{"formula": "GaSiO3", "sg": "P1", "xc": "HSE06", "computed smallest valence-to-conduction band separation at the same k-point [eV]": 4.64}
{"formula": "K2Na4Be2O5", "sg": "P42/mnm", "xc": "HSE06", "computed smallest valence-to-conduction band separation at the same k-point [eV]": 4.19}
{"formula": "CrAlMgO4 spinel", "sg": "Imma", "xc": "HSE06", "computed smallest valence-to-conduction band separation at the same k-point [eV]": 5.28, "density [g/cm3]": 4.03, "formation energy ΔEcp relative to the most competing phases [meV/atom]": 2}
{"formula": "Zn3K2F8", "sg": "C2/m", "xc": "HSE06", "computed smallest valence-to-conduction band separation at the same k-point [eV]": 6.89}
{"formula": "Mg4HgS5", "sg": "R3m", "xc": "HSE06", "computed smallest valence-to-conduction band separation at the same k-point [eV]": 2.28, "computed fundamental gap including spin–orbit effects [eV]": 2.27}
{"formula": "rock-salt PbPo", "xc": "HSE06", "computed smallest valence-to-conduction band separation at the same k-point [eV]": 0.65}
{"formula": "SnGa2MgN4", "sg": "Pc", "xc": "r2SCAN", "computed smallest valence-to-conduction band separation at the same k-point [eV]": 1.78}
{"formula": "Ba3As2P", "sg": "P-62m", "xc": "HSE06", "computed smallest valence-to-conduction band separation at the same k-point [eV]": 1.14}
{"formula": "cubic BaZrO3", "sg": "Pm-3m", "xc": "HSE06", "computed smallest valence-to-conduction band separation at the same k-point [eV]": 4.98, "density [g/cm3]": 6.23, "formation energy ΔEcp relative to the most competing phases [meV/atom]": -48, "experiment": "smallest direct gap = 4.86 eV (cubic perovskite, UV-visible transmittance), density = 6.26 g/cm³ (cubic, theoretical (X-ray) density)"}
{"formula": "NbAgRb2Se4", "sg": "Fddd", "xc": "HSE06", "computed smallest valence-to-conduction band separation at the same k-point [eV]": 2.65, "computed fundamental gap including spin–orbit effects [eV]": 2.59}